Simulation summary

AsI3 (arsenous iodide) (R-3), [1-100] axis strained uniaxially by +1% by r²SCAN+D3(BJ) -> lattice constant a 7.244 Å, lattice constant c 20.64 Å, density 4.866 g/cm³, mean distance to the nearest neighbour 2.665 Å, shortest distance from As to its first shell of neighbours 2.665 Å, longest distance from As to its first shell of neighbours 3.234 Å [observed: unstrained AsI3 (DO5, R-3): a = 7.19, c = 21.38 Å; unstrained AsI3 (hexagonal, R-3): density 4.73 g/cm³ (298 K)]
SnGeSi4 (Imm2), -2.25% biaxial strain in the (001) plane, other dimensions held by GFN1-xTB (tight binding) -> lowest optical phonon at the zone centre (negative if imaginary) 34.34 cm⁻¹
ordered Pt2Ge0.5Si0.5 (P-6m2) by MACE-MPA-0 (machine-learned potential) -> volume 15 Å³/atom
BaPbZr2O6 (Amm2) by LDA (VWN) -> calculated smallest direct gap 3.727 eV
HfZr3N4 (Cmmm) by r2SCAN -> density of states within about 0.2 eV of the Fermi level 0.321 states/eV per atom
ordered Ta0.5Nb0.5C (Ama2) by MACE-MPA-0 (machine-learned potential) -> volume 12 Å³/atom
SrCaHfNbO6 (F-43m) by PBEsol -> density of states within about 0.2 eV of the Fermi level 0.212 states/eV per atom
SnSi11 (P3m1) by GFN1-xTB (tight binding) -> volume 23 Å³/atom
ordered IrPdGe0.5Si0.5 (P3m1), under biaxial strain of +1% in the (10-10) plane by MACE-MPA-0 (machine-learned potential) -> energy relative to the unstrained cell 1.484 meV/atom, mean in-plane stress, positive in tension 1.586 GPa
ordered InSe0.5S0.5, nanosheet, in-plane strain: +0.5%, biaxial by HSE06@PBE (remark: doubtful) -> ionization potential 6.5 eV
AgIn2N (P4/mmm) by PET-OMat-S (machine-learned potential) -> lowest optical phonon at the zone centre (negative if imaginary) -189.9 cm⁻¹
ScLuO3 (P3m1) by PBEsol -> formation energy -3.6 eV/atom
CoSnO3 (cobalt metastannate) (R-3) by r2SCAN -> largest spin moment on one atom 2.689 μB
L11 NiCu (R-3m), -1.5% uniaxial strain along [0001] by PBEsol -> mean Fermi velocity 3.457 10⁵ m/s, largest spin moment on one atom 0.045 μB, energy relative to the unstrained cell 2.413 meV/atom, uniaxial stress, positive in tension -4.652 GPa
ZrCl4 (P2/c) by PBE+D3(BJ) -> calculated smallest direct gap 3.582 eV
SrTiO3 (strontium titanium trioxide) (Imma) by PET-OMat-S (machine-learned potential) -> volume 12 Å³/atom [observed: SrTiO3 (Pm-3m): volume 11.85 Å³/atom (diffraction)]